Calculations on CaC2 (C2/c) (on the lattice of SrC2) with DFT-HSE06 yield a calculated smallest direct gap of 4.383 eV.

With DFT-r2SCAN, we obtain for GeSiC (#156) (-3% [0001] uniaxial strain) (remark: without LO-TO splitting) a top optical phonon of 782 cm⁻¹.

With DFT-HSE06, we obtain for PtRh$_{3}$ (#65) a density of states within about 0.2 eV of the Fermi level of 1.065 states/eV per atom and a mean Fermi velocity of 5.079 10⁵ m/s.

Calculations on SrAuZn3 (I4mm) with PET-OMAD-S (machine-learned potential) yield an elastic constant C44 of 24.63 GPa, a Poisson's ratio (Hill average) of 0.370, a longitudinal speed of sound in a polycrystal of 3.260 km/s, a transverse speed of sound in a polycrystal of 1.479 km/s and an elastic Debye temperature of 182.7 K.

Calculations on NbTi$_{2}$AlB (#123) with r²SCAN+SOC yield an energy of formation of -0.36 eV per atom.

Calculations on ScZrRuIr (F-43m) with DFT-HSE06 yield a bulk modulus of 192 GPa.

With DFT-PBEsol, we obtain for Na$_{2}$GaF$_{5}$ (#123) (remark: doubtful) a hole mass (harmonic mean over directions) of 3.123 m_e.

With DFT-PBEsol, we obtain for LiCuS (#216) (remark: doubtful) a mean electronic relative permittivity of 7.480 and a long-wavelength refractive index (mean over directions) of 2.735.

Calculations on LiGaTe2 (R-3m) with PET-MAD-S 1.6 (machine-learned potential) yield an energy of formation of -0.55 eV per atom.

With PET-OMAD-S (machine-learned potential), we obtain for Pb$_{3}$MgSnTe$_{5}$ (#160) (remark: without LO-TO splitting) a top optical phonon of 202 cm⁻¹.

Calculations on MgSc2Pd3 (P4/mmm) with DFT-PBEsol (remark: doubtful) yield a density of states within about 0.2 eV of the Fermi level of 0.487 states/eV per atom.

With PET-OMAD-S (machine-learned potential), we obtain for Mg$_{4}$Al (#71) a shear modulus (Hill average) of 19.58 GPa, a Young's modulus (Hill average) of 50.20 GPa, a Poisson's ratio (Hill average) of 0.282, a longitudinal speed of sound in a polycrystal of 5.725 km/s, a transverse speed of sound in a polycrystal of 3.155 km/s and an elastic Debye temperature of 379.6 K.

With rev-vdW-DF2, we obtain for Li$_{2}$AgSn (#225) a density of states within about 0.2 eV of the Fermi level of 0.298 states/eV per atom and a mean Fermi velocity of 10.54 10⁵ m/s.

Calculations on LiGaSn (#69) with DFT-r2SCAN yield a calculated band gap of 0.00 eV.

Calculations on LiCdIrH$_{6}$ (#216) with DFT-r2SCAN yield a hole mass (harmonic mean over directions) of 0.783 m_e.

Calculations on TiCu3 (Pmmn) (-2% uniaxial strain along [010]) with DFT-r2SCAN yield a lattice constant a of 4.288 Å, a lattice constant b of 5.275 Å, a lattice constant c of 4.429 Å, a density of 7.907 g/cm³, a mean distance to the nearest neighbour of 2.521 Å and a shortest distance from Ti to its first shell of neighbours of 2.557 Å.

With DFT-r2SCAN, we obtain for RbLiBr$_{2}$ (#71) (at 3 gigapascals) a static permittivity of 5.2.

Calculations on Ba2Sb (I4/mmm) (-1% uniaxial strain along [110]) with DFT-HSE06 (remark: doubtful) yield a density of states within about 0.2 eV of the Fermi level of 0.384 states/eV per atom.

With HSE06+D3, we obtain for SbSBr (#12) (at 2 gigapascals) a calculated band gap of 2.04 eV. Experimentally, SbSBr (Pnma) at ambient pressure has an optical gap of 2.22 eV (optical absorption).

Calculations on Ni$_{3}$Co (#221) (in the unit cell of Ni$_{3}$Sn) with HISS (remark: doubtful: the run may have ended in a false, metastable or unconverged electronic or spin state; without LO-TO splitting) yield a top optical phonon of 248 cm⁻¹.

With DFT-PBEsol, we obtain for YRu$_{6}$P$_{4}$ (#187) a volume of 13.7 Å³ per atom.

Calculations on Sc$_{2}$Si$_{3}$ (#43) with vdW-DF-cx yield a density of states within about 0.2 eV of the Fermi level of 0.379 states/eV per atom.

With PET-OMAD-S (machine-learned potential), we obtain for ZrPdZnIn (#44) a highest zone-centre vibration of the computed cell of 199.0 cm⁻¹.

Calculations on CoSi2 (I4/mcm) with DFT-r2SCAN yield a volume of 11.8 Å³ per atom. In experiments on CoSi2 (Fm-3m), the volume is 12.87 Å³/atom (diffraction).